Calculated properties

Ga6PAs4Sb in Cm was studied in DFT-r2SCAN, where its computed largest gap near EF equals 0.501 eV and its computed electronic gap between occupied and empty levels equals 0.501 eV.
Ta substituting for Ti (site 3 of 3) in Li2Ti3O7 in P21/m (1 in 12) was studied in SOGGA, where its computed largest gap near EF equals 3.228 eV and its computed electronic gap between occupied and empty levels equals 0.000 eV.
Within SCAN0, Sr2Zr3O8 in #12 is found to have a computed largest gap near EF of 6.607 eV and a computed electronic gap between occupied and empty levels of 6.607 eV.
A substitutional Te impurity at the Se site (Te_Se) in LiCuGa2Se4 in #121 (doped with 12.5% tellurium) was studied in DD-RSH-CAM, where its computed largest gap near EF equals 1.596 eV and its computed electronic gap between occupied and empty levels equals 1.596 eV.
Within DFT (LDA), a neutral vacancy on the Te sublattice (V_Te) (site 2 of 3) in ordered Cd0.25Zn0.75S0.25Te0.75 in #6 (supercell size: 32 atoms) is found to have a computed largest gap near EF of 1.225 eV and a computed electronic gap between occupied and empty levels of 1.225 eV.
Within DFT-HSE06, a substitutional Mn impurity at the W site (Mn_W) in CaWO4 in #15 (site fraction 1/4) (remark: doubtful) is found to have a computed largest gap near EF of 2.198 eV.
Within evGW0@r2SCAN, a substitutional Cl impurity at the F site (Cl_F) in KF in #221 (site fraction 1/16) is found to have a computed largest gap near EF of 10.20 eV and a computed electronic gap between occupied and empty levels of 10.20 eV. As measured, undoped KF (Fm-3m) has a band gap of 10.8 eV.
Within DFT-PBEsol, SiO2 in #182 is found to have a computed largest gap near EF of 5.525 eV and a computed electronic gap between occupied and empty levels of 5.525 eV. In the lab, SiO2 (phase not stated) shows a band gap of 9.0 eV (indirect).
Hf substituting for Y in Y2Sc5InN8 in C2/m (1 in 6) was studied in DFT-HSE06, where its computed largest gap near EF equals 1.234 eV and its computed electronic gap between occupied and empty levels equals 0.000 eV.
Within DFT-PBEsol, a substitutional Fe impurity at the Mn site (Fe_Mn) in TiMnO4 in #119 (site fraction 1/5) (remark: doubtful) is found to have a computed largest gap near EF of 0.343 eV.
Within HSE06+D3(BJ), Hf2SnSSe5 in Cm is found to have a computed largest gap near EF of 0.730 eV and a computed electronic gap between occupied and empty levels of 0.730 eV.
chalcopyrite-type BeSiP2 was studied in optPBE-vdW, where its computed largest gap near EF equals 1.334 eV and its computed electronic gap between occupied and empty levels equals 1.334 eV.